{"formula": "UAuGa", "sg": "P6_3/mmc, #194", "xc": "DFT (PBEsol)", "net magnetic moment [μB/atom]": 0.92}
{"formula": "GeSe2", "sg": "P4_12_12, #92", "xc": "r2SCAN+rVV10", "formation energy [eV/atom]": -0.24, "expt.": "GeSe2 (phase not stated): formation enthalpy = -90 kJ/mol (298 K)"}
{"formula": "C18H12AuS12", "sg": "P-1, #2", "xc": "SOGGA", "remark": "doubtful: it includes the strain energy of another functional's geometry", "formation energy [eV/atom]": 0.09}
{"formula": "C14H8O2", "sg": "P2_1/c, #14", "xc": "DFT-LDA", "computed smallest direct gap [eV]": 2.842}
{"formula": "FrRbK2Cl4", "sg": "P2/m", "xc": "HSE06 hybrid DFT", "formation energy [eV/atom]": -2.02}
{"formula": "ZnInAsTe", "sg": "R3m, #160", "xc": "optPBE-vdW", "remark": "doubtful: the gap is so narrow that the bands may be crossed or inverted", "computed band gap [eV]": 0.08}
{"formula": "VPb2", "sg": "P6222", "xc": "MACE-MPA-0 (machine-learned potential)", "remark": "not the ground state; doubtful: it relaxed to a cell whose proportions differ from the given one's by over 8%; without LO-TO splitting", "highest zone-center phonon frequency [cm-1]": 119}
{"formula": "NbMoN2", "sg": "P-3m1", "xc": "PET-OMat-S (machine-learned potential)", "bulk modulus [GPa]": 320}
{"formula": "Ga3N2As", "sg": "I-4m2, #119", "xc": "DFT-LDA", "elastic constant C33 [GPa]": 169.3, "elastic constant C44 [GPa]": 79.23, "Poisson's ratio (Hill average)": 0.298, "Vickers hardness (empirical estimate) [GPa]": 9.278, "longitudinal speed of sound in a polycrystal [km/s]": 5.960, "transverse speed of sound in a polycrystal [km/s]": 3.195}
{"formula": "YTiF6", "sg": "Fm-3m, #225", "case": "ε_biax = -1% in the (110) plane", "xc": "r2SCAN meta-GGA", "remark": "doubtful: the cells may be in different spin or electronic states, so their differences needn't come from the stated change", "mean distance to the nearest neighbour [Å]": 1.987, "shortest distance from F to its first shell of neighbours [Å]": 1.946, "longest distance from F to its first shell of neighbours [Å]": 2.169, "strain normal to the (110) plane [%]": 1.125}
{"formula": "Mg3S2Te", "sg": "P-3m1, #164", "xc": "HSE06 hybrid DFT", "computed smallest direct gap [eV]": 1.749}
{"formula": "Mg2Ga2O5", "sg": "P6_3/mmc, #194", "xc": "MACE-MPA-0 (machine-learned potential)", "volume [Å³/atom]": 11.3}
{"formula": "Nb4VRu5", "sg": "P4/mmm", "xc": "GAM", "volume [Å³/atom]": 15.5}
{"formula": "PbGe3Se6", "sg": "Pm, #6", "case": "sheared by +6.75% between the [100] and [010] axes", "xc": "r2SCAN+rVV10", "mean distance to the nearest neighbour [Å]": 2.549, "shortest distance from Se to its first shell of neighbours [Å]": 2.453, "longest distance from Se to its first shell of neighbours [Å]": 3.535}
{"formula": "Mg4CuPdGe2", "sg": "P-6m2, #187", "xc": "PET-OMat-S (machine-learned potential)", "elastic constant C44 [GPa]": 30.80, "Poisson's ratio (Hill average)": 0.295, "longitudinal speed of sound in a polycrystal [km/s]": 4.722, "transverse speed of sound in a polycrystal [km/s]": 2.547, "elastic Debye temperature [K]": 322.4}
{"formula": "Pb2MnWO6", "sg": "Fm-3m, #225", "xc": "DFT (PBEsol)", "computed band gap [eV]": 0.00}
{"formula": "Cd4ZnSTe4", "sg": "R3m", "xc": "HSE06 hybrid DFT", "mean electron effective mass [m_e]": 0.13}
{"formula": "TaS2", "sg": "Fmm2, #42", "case": "keeping the TaSe2 lattice", "xc": "r2SCAN+D3(BJ)-ATM", "density of states within about 0.2 eV of the Fermi level [states/eV per atom]": 0.876, "mean Fermi velocity [10⁵ m/s]": 2.229}
{"formula": "Ag5Cu4", "sg": "I4/mmm, #139", "xc": "r2SCAN meta-GGA", "lattice constant a [Å]": 2.899, "lattice constant c [Å]": 31.59, "density [g/cm³]": 9.927, "mean distance to the nearest neighbour [Å]": 2.658}
{"formula": "ZnGa2AsPO7", "sg": "R3, #146", "xc": "HSE06 hybrid DFT", "computed band gap [eV]": 4.02}
{"formula": "MoIrCo5Al", "sg": "Amm2, #38", "case": "under biaxial strain of -1.5% in the (100) plane, other dimensions fixed", "xc": "DFT-LDA", "remark": "doubtful: the average over energy may be far from the value at the Fermi level itself, and can even change the other way", "density of states within about 0.2 eV of the Fermi level [states/eV per atom]": 1.197}
{"formula": "Co2B", "sg": "I4/mcm", "case": "spins alternating (001) planes", "xc": "N12", "density of states within about 0.4 eV of the Fermi level [states/eV per atom]": 1.488, "largest spin moment on one atom [μB]": 0.366, "energy relative to the ferromagnetic start [meV per Co atom]": 46.42, "expt.": "Co2B (I4/mcm): ordered moment = 0.81 μB (single crystal, for Co, magnetometry)"}
{"formula": "SmS2", "sg": "P21/c", "xc": "PET-OMat-S (machine-learned potential)", "remark": "doubtful: it includes the strain energy of another functional's geometry", "formation energy [eV/atom]": -1.73}
{"formula": "CsCdInP2", "sg": "C2/m, #12", "xc": "WC", "hole mass (harmonic mean over directions) [m_e]": 0.794}